DFT results

We ran Boltzmann equation in r²SCAN+rVV10 on NdNiCl (P-3m1) and found that its relative coherence contribution to the lattice thermal conductivity at 300 K (BTE, r2SCAN) is 2.00 %, its lattice thermal conductivity anisotropy κ_max/κ_min at 300 K (dispersion-corrected r2SCAN) is 6.98, its minimum over directions of the lattice thermal conductivity κl at 300 K from r2SCAN Boltzmann transport is 0.87 W/mK, its r2SCAN+vdW average phonon linewidth-to-frequency ratio at 300 K is 1.7 % and its average lattice thermal conductivity at 300 K from the Boltzmann transport equation with r2SCAN is 4.33 W/mK. We ran Boltzmann equation in r²SCAN+rVV10 on CdZnSn₂Sb₄ (I-4, tetragonal) and found that its relative coherence contribution to the lattice thermal conductivity at 300 K (BTE, r2SCAN) is 1.11 % and its average relative linewidth ⟨Γ/ω⟩ at 300 K from the r2SCAN phonon Boltzmann equation is 1.18 %. We ran Boltzmann equation in r²SCAN on Cu₂ZnSnSeS₃ (Cm, monoclinic) and found that its relative coherence contribution to the lattice thermal conductivity at 300 K (BTE, r2SCAN) is 1.46 %, its κph anisotropy (most conductive over least conductive direction) at T = 300 K in r2SCAN is 1.2, its lattice thermal conductivity along the least conductive direction at 300 K (r2SCAN) is 7.35 W/mK, its mean fractional phonon linewidth ⟨Γ/ω⟩ at T = 300 K from r²SCAN is 2.4 % and its average lattice thermal conductivity at 300 K from the Boltzmann transport equation with r2SCAN is 7.92 W/mK. When Mo₃Se₃I (R-3, rhombohedral) is calculated with Boltzmann equation in r²SCAN+rVV10, the relative coherence contribution to the lattice thermal conductivity at 300 K (BTE, r2SCAN) is 2.55 % and the average relative linewidth ⟨Γ/ω⟩ at 300 K from the r2SCAN phonon Boltzmann equation is 1.31 %. We ran Boltzmann equation in r²SCAN+rVV10 on CdInSbTe (R3m, rhombohedral) and found that its relative coherence contribution to the lattice thermal conductivity at 300 K (BTE, r2SCAN) is 1.08 %, its ratio of maximum to minimum directional lattice thermal conductivity at 300 K from the Boltzmann transport equation with the r2SCAN functional is 1.07, its minimum over directions of the lattice thermal conductivity κl at 300 K from r2SCAN Boltzmann transport is 5.07 W/mK, its average relative linewidth ⟨Γ/ω⟩ at 300 K from the r2SCAN phonon Boltzmann equation is 1.89 % and its average lattice thermal conductivity at 300 K from the Boltzmann transport equation with r2SCAN is 5.30 W/mK. We ran Boltzmann equation in r²SCAN on RhSbAs (P2₁/c, monoclinic) and found that its relative coherence contribution to the lattice thermal conductivity at 300 K (BTE, r2SCAN) is 0.44 %, its ratio of maximum to minimum directional lattice thermal conductivity at 300 K from the Boltzmann transport equation with the r2SCAN functional is 1.18, its minimum over directions of the lattice thermal conductivity κl at 300 K from r2SCAN Boltzmann transport is 18.42 W/mK, its average relative linewidth ⟨Γ/ω⟩ at 300 K from the r2SCAN phonon Boltzmann equation is 0.27 % and its average κL (r2SCAN, 300 K) is 20.6 W/mK. We ran Boltzmann equation in r²SCAN+rVV10 on MgHgZn₂Se₄ (I-42m, tetragonal) and found that its relative coherence contribution to the lattice thermal conductivity at 300 K (BTE, r2SCAN) is 4.28 %, its ratio of maximum to minimum directional lattice thermal conductivity at 300 K from the Boltzmann transport equation with the r2SCAN functional is 1.30, its minimum over directions of the lattice thermal conductivity κl at 300 K from r2SCAN Boltzmann transport is 2.05 W/mK, its average relative linewidth ⟨Γ/ω⟩ at 300 K from the r2SCAN phonon Boltzmann equation is 2.27 % and its average lattice thermal conductivity at 300 K from the Boltzmann transport equation with r2SCAN is 2.47 W/mK. We ran Boltzmann equation in r²SCAN on AgGaTeSe (I212121) and found that its relative coherence contribution to the lattice thermal conductivity at 300 K (BTE, r2SCAN) is 16.00 %, its ratio of maximum to minimum directional lattice thermal conductivity at 300 K from the Boltzmann transport equation with the r2SCAN functional is 1.14, its minimum over directions of the lattice thermal conductivity κl at 300 K from r2SCAN Boltzmann transport is 0.67 W/mK, its average relative linewidth ⟨Γ/ω⟩ at 300 K from the r2SCAN phonon Boltzmann equation is 5.40 % and its average κL (r2SCAN, 300 K) is 0.71 W/mK. When Mg₂CdZn₂Se₅ (Imm2, orthorhombic) is calculated with Boltzmann equation in r²SCAN, the relative coherence contribution to the lattice thermal conductivity at 300 K (BTE, r2SCAN) is 1.84 %, the ratio of maximum to minimum directional lattice thermal conductivity at 300 K from the Boltzmann transport equation with the r2SCAN functional is 1.59, the minimum over directions of the lattice thermal conductivity κl at 300 K from r2SCAN Boltzmann transport is 5.21 W/mK, the average relative linewidth ⟨Γ/ω⟩ at 300 K from the r2SCAN phonon Boltzmann equation is 1.07 % and the average lattice thermal conductivity at 300 K from the Boltzmann transport equation with r2SCAN is 6.81 W/mK. We ran Boltzmann equation in r²SCAN on Cu₂ZnGeTeS₃ (Cm, monoclinic) and found that its relative coherence contribution to the lattice thermal conductivity at 300 K (BTE, r2SCAN) is 1.76 %, its ratio of maximum to minimum directional lattice thermal conductivity at 300 K from the Boltzmann transport equation with the r2SCAN functional is 1.25, its minimum over directions of the lattice thermal conductivity κl at 300 K from r2SCAN Boltzmann transport is 5.82 W/mK, its average relative linewidth ⟨Γ/ω⟩ at 300 K from the r2SCAN phonon Boltzmann equation is 2.70 % and its average lattice thermal conductivity at 300 K from the Boltzmann transport equation with r2SCAN is 6.49 W/mK. When Ga2BiSb (I-42d) is calculated with Boltzmann equation in r²SCAN+rVV10, the relative coherence contribution to the lattice thermal conductivity at 300 K (BTE, r2SCAN) is 0.71 % and the average relative linewidth ⟨Γ/ω⟩ at 300 K from the r2SCAN phonon Boltzmann equation is 0.43 %. We ran Boltzmann equation in r²SCAN+rVV10 on Ca₃Si₂P₄ (P2₁/c, monoclinic) and found that its relative coherence contribution to the lattice thermal conductivity at 300 K (BTE, r2SCAN) is 7.05 %, its ratio of maximum to minimum directional lattice thermal conductivity at 300 K from the Boltzmann transport equation with the r2SCAN functional is 1.27, its minimum over directions of the lattice thermal conductivity κl at 300 K from r2SCAN Boltzmann transport is 6.10 W/mK, its average relative linewidth ⟨Γ/ω⟩ at 300 K from the r2SCAN phonon Boltzmann equation is 0.77 % and its average lattice thermal conductivity at 300 K from the Boltzmann transport equation with r2SCAN is 6.81 W/mK. We ran Boltzmann equation in r²SCAN+rVV10 on kesterite AgCuZnSnSe₄ and found that its relative coherence contribution to the lattice thermal conductivity at 300 K (BTE, r2SCAN) is 5.92 %, its ratio of maximum to minimum directional lattice thermal conductivity at 300 K from the Boltzmann transport equation with the r2SCAN functional is 1.03, its minimum over directions of the lattice thermal conductivity κl at 300 K from r2SCAN Boltzmann transport is 1.84 W/mK, its r2SCAN+vdW average phonon linewidth-to-frequency ratio at 300 K is 4.6 % and its average lattice thermal conductivity at 300 K from the Boltzmann transport equation with r2SCAN is 1.88 W/mK. We ran Boltzmann equation in r²SCAN on LiCuIn₂Te₄ (I-4, tetragonal) and found that its relative coherence contribution to the lattice thermal conductivity at 300 K (BTE, r2SCAN) is 0.83 %, its κph anisotropy (most conductive over least conductive direction) at T = 300 K in r2SCAN is 1.04, its lattice thermal conductivity along the least conductive direction at 300 K (r2SCAN) is 5.82 W/mK, its mean fractional phonon linewidth ⟨Γ/ω⟩ at T = 300 K from r²SCAN is 1.9 % and its average lattice thermal conductivity at 300 K from the Boltzmann transport equation with r2SCAN is 5.89 W/mK. We ran Boltzmann equation in r²SCAN on Li₂PtO₂ (Immm, orthorhombic) and found that its relative coherence contribution to the lattice thermal conductivity at 300 K (BTE, r2SCAN) is 2.07 %, its ratio of maximum to minimum directional lattice thermal conductivity at 300 K from the Boltzmann transport equation with the r2SCAN functional is 3.64, its minimum over directions of the lattice thermal conductivity κl at 300 K from r2SCAN Boltzmann transport is 7.31 W/mK, its average relative linewidth ⟨Γ/ω⟩ at 300 K from the r2SCAN phonon Boltzmann equation is 3.50 % and its average lattice thermal conductivity at 300 K from the Boltzmann transport equation with r2SCAN is 14.36 W/mK. We ran Boltzmann equation in r²SCAN+rVV10 on Ca2Ga2SeS4 (P-3m1) and found that its relative coherence contribution to the lattice thermal conductivity at 300 K (BTE, r2SCAN) is 2.11 %, its ratio of maximum to minimum directional lattice thermal conductivity at 300 K from the Boltzmann transport equation with the r2SCAN functional is 6.42, its minimum over directions of the lattice thermal conductivity κl at 300 K from r2SCAN Boltzmann transport is 1.66 W/mK, its average relative linewidth ⟨Γ/ω⟩ at 300 K from the r2SCAN phonon Boltzmann equation is 1.38 % and its directionally averaged κL at 300 K (r2SCAN, with vdW corrections for layers and chains) is 7.65 W/mK. When CdRh₂S₄ (Fd-3m, cubic) is calculated with Boltzmann equation in r²SCAN, the relative coherence contribution to the lattice thermal conductivity at 300 K (BTE, r2SCAN) is 1.00 %, the ratio of maximum to minimum directional lattice thermal conductivity at 300 K from the Boltzmann transport equation with the r2SCAN functional is 1.00, the minimum over directions of the lattice thermal conductivity κl at 300 K from r2SCAN Boltzmann transport is 17.61 W/mK, the average relative linewidth ⟨Γ/ω⟩ at 300 K from the r2SCAN phonon Boltzmann equation is 0.40 % and the average κL (r2SCAN, 300 K) is 17.6 W/mK. When LaSiTe₃ (P2₁/c, monoclinic) is calculated with Boltzmann equation in r²SCAN, the relative coherence contribution to the lattice thermal conductivity at 300 K (BTE, r2SCAN) is 16.86 %, the ratio of maximum to minimum directional lattice thermal conductivity at 300 K from the Boltzmann transport equation with the r2SCAN functional is 1.41, the minimum over directions of the lattice thermal conductivity κl at 300 K from r2SCAN Boltzmann transport is 0.70 W/mK, the average relative linewidth ⟨Γ/ω⟩ at 300 K from the r2SCAN phonon Boltzmann equation is 2.01 % and the average κL (r2SCAN, 300 K) is 0.80 W/mK. We ran Boltzmann equation in r²SCAN on CuHg₂AlTe₄ (Pmn2₁, orthorhombic) and found that its relative coherence contribution to the lattice thermal conductivity at 300 K (BTE, r2SCAN) is 7.04 %, its average relative linewidth ⟨Γ/ω⟩ at 300 K from the r2SCAN phonon Boltzmann equation is 4.31 %, its average lattice thermal conductivity at 300 K from the Boltzmann transport equation with r2SCAN is 1.15 W/mK and its mean phonon thermal conductivity κph at 300 K and 20 nm grain size calculated with the r2SCAN functional is 0.458 W/mK. We ran Boltzmann equation in r²SCAN+rVV10 on Bi₄In₂Se₉ (P-3c1, trigonal) and found that its relative coherence contribution to the lattice thermal conductivity at 300 K (BTE, r2SCAN) is 45.04 %, its ratio of maximum to minimum directional lattice thermal conductivity at 300 K from the Boltzmann transport equation with the r2SCAN functional is 1.22, its minimum over directions of the lattice thermal conductivity κl at 300 K from r2SCAN Boltzmann transport is 0.72 W/mK, its average relative linewidth ⟨Γ/ω⟩ at 300 K from the r2SCAN phonon Boltzmann equation is 6.56 % and its average lattice thermal conductivity at 300 K from the Boltzmann transport equation with r2SCAN is 0.77 W/mK. We ran Boltzmann equation in r²SCAN+rVV10 on LiGe₃SbTe₅ (R3m, rhombohedral) and found that its relative coherence contribution to the lattice thermal conductivity at 300 K (BTE, r2SCAN) is 24.08 %, its ratio of maximum to minimum directional lattice thermal conductivity at 300 K from the Boltzmann transport equation with the r2SCAN functional is 2.63, its minimum over directions of the lattice thermal conductivity κl at 300 K from r2SCAN Boltzmann transport is 0.48 W/mK, its average relative linewidth ⟨Γ/ω⟩ at 300 K from the r2SCAN phonon Boltzmann equation is 5.69 % and its r²SCAN+rVV10 κl,avg at T = 300 K is 0.997 W/mK. We ran Boltzmann equation in r²SCAN on La2W2O9 (P-1) and found that its relative coherence contribution to the lattice thermal conductivity at 300 K (BTE, r2SCAN) is 25.81 %, its ratio of maximum to minimum directional lattice thermal conductivity at 300 K from the Boltzmann transport equation with the r2SCAN functional is 1.66, its minimum over directions of the lattice thermal conductivity κl at 300 K from r2SCAN Boltzmann transport is 1.34 W/mK, its mean fractional phonon linewidth ⟨Γ/ω⟩ at T = 300 K from r²SCAN is 3.0 % and its average lattice thermal conductivity at 300 K from the Boltzmann transport equation with r2SCAN is 1.80 W/mK. Experimentally, LiGaO2 (Pna21) has a thermal conductivity of 17 W/(m K) (single crystal, 295 K, 3-omega). When α-LiGaO2 (R-3m) is calculated with Boltzmann equation in r²SCAN, the relative coherence contribution to the lattice thermal conductivity at 300 K (BTE, r2SCAN) is 3.62 %, the ratio of maximum to minimum directional lattice thermal conductivity at 300 K from the Boltzmann transport equation with the r2SCAN functional is 2.14, the minimum over directions of the lattice thermal conductivity κl at 300 K from r2SCAN Boltzmann transport is 6.17 W/mK, the average relative linewidth ⟨Γ/ω⟩ at 300 K from the r2SCAN phonon Boltzmann equation is 3.47 %, the average lattice thermal conductivity at 300 K from the Boltzmann transport equation with r2SCAN is 10.86 W/mK and the mean phonon thermal conductivity κph at 300 K and 20 nm grain size calculated with the r2SCAN functional is 5.69 W/mK. We ran Boltzmann equation in r²SCAN+rVV10 on SiTeS (P2₁/c, monoclinic) (remark: relaxed again to an a axis 8% shorter than its try's) and found that its relative coherence contribution to the lattice thermal conductivity at 300 K (BTE, r2SCAN) is 3.00 %, its ratio of maximum to minimum directional lattice thermal conductivity at 300 K from the Boltzmann transport equation with the r2SCAN functional is 4.13, its minimum over directions of the lattice thermal conductivity κl at 300 K from r2SCAN Boltzmann transport is 0.78 W/mK and its average relative linewidth ⟨Γ/ω⟩ at 300 K from the r2SCAN phonon Boltzmann equation is 1.29 %. When ZrMoN2 (Pnma) is calculated with Boltzmann equation in r²SCAN+rVV10, the relative coherence contribution to the lattice thermal conductivity at 300 K (BTE, r2SCAN) is 1.50 % and the average relative linewidth ⟨Γ/ω⟩ at 300 K from the r2SCAN phonon Boltzmann equation is 0.73 %. When Mg3CdS4 (P-43m) is calculated with Boltzmann equation in r²SCAN, the relative coherence contribution to the lattice thermal conductivity at 300 K (BTE, r2SCAN) is 1.82 %, the ratio of maximum to minimum directional lattice thermal conductivity at 300 K from the Boltzmann transport equation with the r2SCAN functional is 1.00, the minimum over directions of the lattice thermal conductivity κl at 300 K from r2SCAN Boltzmann transport is 12.83 W/mK, the average relative linewidth ⟨Γ/ω⟩ at 300 K from the r2SCAN phonon Boltzmann equation is 0.93 %, the average lattice thermal conductivity at 300 K from the Boltzmann transport equation with r2SCAN is 12.83 W/mK and the mean phonon thermal conductivity κph at 300 K and 20 nm grain size calculated with the r2SCAN functional is 3.66 W/mK. When PbTe0.5Se0.5 (alloy, Fm-3m) is measured, the thermal conductivity is 0.88 W/(m K) (295 K, less the electrons' part). We ran Boltzmann equation in r²SCAN+rVV10 on Pb₂TeSe (R-3m, rhombohedral) and found that its relative coherence contribution to the lattice thermal conductivity at 300 K (BTE, r2SCAN) is 18.00 %, its ratio of maximum to minimum directional lattice thermal conductivity at 300 K from the Boltzmann transport equation with the r2SCAN functional is 1.13, its minimum over directions of the lattice thermal conductivity κl at 300 K from r2SCAN Boltzmann transport is 1.12 W/mK, its average relative linewidth ⟨Γ/ω⟩ at 300 K from the r2SCAN phonon Boltzmann equation is 8.00 % and its average lattice thermal conductivity at 300 K from the Boltzmann transport equation with r2SCAN is 1.17 W/mK. When Ag₂Al₂TeS₃ (C2, monoclinic) is calculated with Boltzmann equation in r²SCAN, the relative coherence contribution to the lattice thermal conductivity at 300 K (BTE, r2SCAN) is 17.49 %, the ratio of maximum to minimum directional lattice thermal conductivity at 300 K from the Boltzmann transport equation with the r2SCAN functional is 1.13, the minimum over directions of the lattice thermal conductivity κl at 300 K from r2SCAN Boltzmann transport is 0.75 W/mK, the average relative linewidth ⟨Γ/ω⟩ at 300 K from the r2SCAN phonon Boltzmann equation is 4.64 % and the average lattice thermal conductivity at 300 K from the Boltzmann transport equation with r2SCAN is 0.78 W/mK. We ran Boltzmann equation in r²SCAN on Sr₃Al₃N₅ (P-1, triclinic) and found that its relative coherence contribution to the lattice thermal conductivity at 300 K (BTE, r2SCAN) is 6.75 %, its ratio of maximum to minimum directional lattice thermal conductivity at 300 K from the Boltzmann transport equation with the r2SCAN functional is 1.36, its lattice thermal conductivity along the least conductive direction at 300 K (r2SCAN) is 4.74 W/mK, its average relative linewidth ⟨Γ/ω⟩ at 300 K from the r2SCAN phonon Boltzmann equation is 1.34 % and its average lattice thermal conductivity at 300 K from the Boltzmann transport equation with r2SCAN is 5.39 W/mK. We ran Boltzmann equation in r²SCAN on rosiaite-type PbSb₂O₆ and found that its relative coherence contribution to the lattice thermal conductivity at 300 K (BTE, r2SCAN) is 4.13 %, its ratio of maximum to minimum directional lattice thermal conductivity at 300 K from the Boltzmann transport equation with the r2SCAN functional is 2.81, its minimum over directions of the lattice thermal conductivity κl at 300 K from r2SCAN Boltzmann transport is 2.54 W/mK, its average relative linewidth ⟨Γ/ω⟩ at 300 K from the r2SCAN phonon Boltzmann equation is 1.17 % and its average κL (r2SCAN, 300 K) is 5.59 W/mK. We ran Boltzmann equation in r²SCAN on NdHfSbO₆ (P312, trigonal) and found that its relative coherence contribution to the lattice thermal conductivity at 300 K (BTE, r2SCAN) is 3.00 %, its κph anisotropy (most conductive over least conductive direction) at T = 300 K in r2SCAN is 1.39, its lattice thermal conductivity along the least conductive direction at 300 K (r2SCAN) is 5.54 W/mK, its mean fractional phonon linewidth ⟨Γ/ω⟩ at T = 300 K from r²SCAN is 1.3 % and its average lattice thermal conductivity at 300 K from the Boltzmann transport equation with r2SCAN is 6.97 W/mK. When 9R-BaGeO₃ (R-3m, rhombohedral) is calculated with Boltzmann equation in r²SCAN, the relative coherence contribution to the lattice thermal conductivity at 300 K (BTE, r2SCAN) is 7.08 %, the κph anisotropy (most conductive over least conductive direction) at T = 300 K in r2SCAN is 1.03, the lattice thermal conductivity along the least conductive direction at 300 K (r2SCAN) is 5.06 W/mK, the mean fractional phonon linewidth ⟨Γ/ω⟩ at T = 300 K from r²SCAN is 2.2 % and the average lattice thermal conductivity at 300 K from the Boltzmann transport equation with r2SCAN is 5.11 W/mK.